First-principles data

Calculations on La2Pt9Al16 (Immm) with r²SCAN yield a calculated electronic band gap of 0.00 eV. With HSE, we obtain for O₉Se₃Zr (Cc, no. 9) a calculated electronic band gap of 4.92 eV. Calculations on NaAgSn2Cl6 (R3) with HSE yield a calculated electronic band gap of 4.17 eV. With HSE, we obtain for As₂GeSr (I-42d, no. 122) a calculated electronic band gap of 0.70 eV. Calculations on K₂Np₃RbS₈ (Cm, no. 8) with HSE yield a calculated electronic band gap of 1.39 eV. Calculations on Cl₄FeLi₂ (Imma, no. 74) with HSE yield a calculated electronic band gap of 3.98 eV. Calculations on La2ZnIrO6 (R-3) with r²SCAN yield a calculated electronic band gap of 0.08 eV. With r2SCAN+rVV10, we obtain for PtSbSr (P-6m2, no. 187) a calculated electronic band gap of 0.00 eV. Calculations on Pb4Te3I2 (C2/m) with r2SCAN+rVV10 yield a calculated electronic band gap of 1.37 eV. Calculations on Au₂Pd₅Te (I4/mmm, no. 139) with HSE yield a calculated electronic band gap of 0.00 eV. Calculations on AgCrKO₄ (P2₁/m, no. 11) with r²SCAN yield a calculated electronic band gap of 1.94 eV. With HSE, we obtain for MnTeS (R-3m) a calculated electronic band gap of 0.00 eV. Calculations on HoMnO₃ (Pnma, no. 62) with HSE (remark: 4f levels left out) yield a calculated electronic band gap of 1.93 eV. When HoMnO3 (P63cm) is measured, the optical gap is 1.35 eV (powder, absorption edge). Calculations on Rh₅V₂W (Pbam, no. 55) with r²SCAN yield a calculated electronic band gap of 0.00 eV. Calculations on CaMnRhSi₂ (I-4m2, no. 119) with HSE yield a calculated electronic band gap of 0.00 eV. With HSE, we obtain for Sr2SnSe3 (C2/c) a calculated electronic band gap of 2.16 eV.